Calculated properties

## rhombohedral BaGeF₆ (112̄0) surface [R3̄m], 7.5 Å film
HSE06@PBE results
ionization energy: 10.98 eV

## orthorhombic tridymite (SiO₂) [C222₁]
PBE results
calculated minimum vertical band gap: 6.303 eV
experiment: SiO2 (P42/mnm): optical gap 8.75 eV (single crystal, 290 K, optical absorption threshold)

## orthorhombic MgCaAsBr [Pmm2]
HSE06@PBE results
calculated widest DOS gap near the Fermi level EF: 1.675 eV
calculated energy of the lowest unoccupied state relative to the highest occupied state: 1.675 eV

## AlTi₃C₂ MAX phase, Si-on-C substitution, 1 in 16
MACE-MPA-0 (machine-learned potential) results
substitution energy: 3.54 eV

## tetragonal WK₂Br₂Cl₄ [I4/mmm]
PBE results
E_form: -1.25 eV/atom

## Ni3Al4 [C2/m], Pd substituting for Ni (next to 10 Al and 2 Ni), 16.7% Pd
PBEsol results
density of states within about 0.4 eV of the Fermi energy: 0.258 states/eV per atom

## marcasite FeTe₂ (010) surface [Pnnm], 12.5 Å film
SevenNet-0 (machine-learned potential) results
E_surf: 0.57 J/m²

## orthorhombic PtGe
PET-MAD-S 1.6 (machine-learned potential) results
volume per atom: 16.4 Å^3/atom
experiment: volume 16.08 Å³/atom (diffraction)

## zinc-blende CdS (110) surface [F4̄3m], 12.4 Å film
HSE06@PBE results
ionization energy: 6.65 eV
experiment: CdS (phase not stated): ionisation energy 6.7 eV (single crystal, (110) face, 1x1 surface)

## cubic ordered K₀.₅Li₀.₅Ta₀.₅Nb₀.₅O₃ [F4̄3m]
PBEsol results
highest Gamma-point phonon wavenumber of the calculated cell: 936.7 cm-1

## SnSiGe2O8 [P2]
PBEsol results
electron effective mass: 0.25 m_0

## Mo₃Ti₂, (100) film, about 13 Å thick ({211} on the underlying cubic axes), with Ta for the outermost Ti
PBEsol results
⟨dNN⟩: 2.623 angstrom
distance between the outermost atomic planes: 11.21 angstrom
first-neighbor distance from a substitutional site to the film's host atoms: 2.558 angstrom

## trigonal ordered Sn₀.₂₅Ge₀.₇₅ [P3m1]
r2SCAN results
density of states within about 0.4 eV of the Fermi energy: 0.072 states/eV per atom

## BaCo2As2 [I4/mmm], (101) surface, 7.3 Å film
PBEsol results
density of states within about 0.2 eV of the Fermi energy: 0.585 states/eV per atom

## rhombohedral AlInCdO₄ [R3m]
HSE06 results
calculated electronic band gap: 2.40 eV

## hexagonal InTe [P6̄m2]
HSE06+D3(BJ) results
calculated minimum vertical band gap: 0.829 eV
experiment: InTe (tetragonal TlSe-type, I4/mcm): band gap 0.4 eV (77 K, scanning tunnelling spectroscopy)